Computed values

Compound	Symmetry	Method	Remark	Result	measured
As1 Br2 Lu2	P3̄m1, no. 164	rev-vdW-DF2	-	volume 26.4 Å³/atom	-
CaAgSb	Pnma	a calculation of effective masses (r2SCAN on HSE06's structure, without spin-orbit coupling)	-	mean hole mass 0.18 mₑ; density-of-states mass of the electrons 1.18 mₑ; electron mass in the lightest direction 0.33 mₑ; electron mass in the heaviest direction 1.57 mₑ; electrons' distance to the next band at their edge 0.00 eV; density-of-states mass of the holes 0.23 mₑ	hole mass 0.5 m_e (polycrystal, 323 K, Seebeck and Hall data)
Cs2 Mn1 Te2	Ibam, no. 72	HSE06	-	calculated band gap 3.16 eV	-
NbReO6	I4	a switching path (energies and Berry phases in r2SCAN+rVV10)	-	ideal switching field 7.4 MV/cm	-
Ag1 K2 Sb1	P6₃/mmc, no. 194	r2SCAN+rVV10	-	volume 31.6 Å³/atom	Ag1 K2 Sb1 (C2221): volume 33.97 Å³/atom (diffraction)
Cl4 Cu1 In1	I4̄, no. 82	the Bethe-Salpeter equation (on r2SCAN's bands)	-	binding energy of the lowest singlet exciton by the Bethe-Salpeter equation 0.620 eV; height of the first bright exciton above the lowest singlet 0.000 meV; total oscillator strength of the first bright exciton 0.19 per nm³; height of the lowest singlet exciton above the lowest triplet 61.6 meV	-
Li2PbO3	C2/c	r2SCAN	-	electronic permittivity by r2SCAN 4.85	-
Cd2 Pb3	I4/mmm, no. 139	anisotropic Eliashberg theory in PBEsol	-	superconducting temperature by anisotropic Eliashberg theory 4.7 K	-
Be1 Br5 Li1 Pd1	Pm, no. 6	r2SCAN	-	electronic permittivity 4.06	-
ordered NaHg₀.₅Cd₀.₅	Fm3̄m, no. 225	r2SCAN	-	net moment 0.00 μB/atom	-
B6 H5 Na5 O14	P1̄, no. 2	HSE06	-	volume 10.1 Å³/atom	-
Ca3Cu2FeN4	P-4m2	r2SCAN	-	density 4.26 g/cm³; energy above competing phases 71 meV/atom; cohesive energy 4.37 eV/atom; states at Fermi level 0.50 per eV per atom	-
Br1 In1 Se1 Sn1	Pmn2₁, no. 31	r2SCAN, averaged at 300 K	-	mean hole mass 0.40 mₑ	-
Pt1 Te3 Y4	Pm3̄m, no. 221	r2SCAN, from the optical spectrum	-	plasma energy of the free electrons 3.35 eV	-
Ho4O5Cl2	R-3m	r2SCAN+D4	-	energy of formation -3.72 eV/atom	-
sodalite-type Li₄Ga₃Si₃O₁₂Cl	-	r2SCAN+rVV10	without LO-TO splitting	top optical phonon 1020 cm-1	-
Ag1 Ga1 Mg1	Pnma, no. 62	r2SCAN	-	net moment 0.00 μB/atom	-
KMg2Zn2P3	R-3m	PBEsol	-	net moment 0.00 μB/atom	-
ordered Sr₀.₇₅Ca₀.₂₅HBr	P4mm, no. 99	HSE06+D3	-	volume 19.9 Å³/atom	-
Na2 O6 Te1 Ti1	Fm3̄m, no. 225	r2SCAN+rVV10	-	energy of formation -2.14 eV/atom	-
Cu1 Si1 Sr1	P6₃/mmc, no. 194	PBEsol	-	phonon-limited resistivity at 300 K 23.5 μΩ cm	-
RbHg2AsBr2	P-4m2	r2SCAN	-	volume 34.0 Å³/atom	-
potassium ditelluride	Immm, no. 71	r2SCAN+rVV10	-	density 3.21 g/cm³; energy above competing phases 58 meV/atom; cohesive energy 2.67 eV/atom	-
Fe1 K1 Se2	C2/c, no. 15	r2SCAN	-	net moment 0.00 μB/atom	-
Li4 Mg1 S2 Se1	I4̄m2, no. 119	HSE06	-	volume 18.0 Å³/atom	-
Ba1 Hg1 Si1 Te4	I4̄, no. 82	r2SCAN	-	electronic permittivity by r2SCAN 8.21	-
Mg1 Pd2	Pnma, no. 62	r2SCAN+rVV10	-	density 8.69 g/cm³; energy above competing phases -11 meV/atom; cohesive energy 4.14 eV/atom; states at Fermi level 0.20 per eV per atom	-
Ca1 Mg1 N2 Zn1	P3m1, no. 156	r2SCAN	-	density 4.16 g/cm³; energy above competing phases -8 meV/atom; cohesive energy 3.76 eV/atom	-
HfTaTc	P4/nmm	r2SCAN	-	density 14.23 g/cm³; cohesive energy 7.25 eV/atom; states at Fermi level 0.456 per eV per atom	-
Rb2 Sn1 Te5	I4/mcm, no. 140	PBE	-	density-of-states mass of the holes 5.393 mₑ; holes' distance to the next band at their edge 0.06 eV	-
Ba1 Cl1 N3	I4̄m2, no. 119	r2SCAN	-	calculated band gap 4.57 eV	-
Hg1 N2 Se2 Zr2	P3̄m1, no. 164	r2SCAN	-	net moment 0.00 μB/atom	-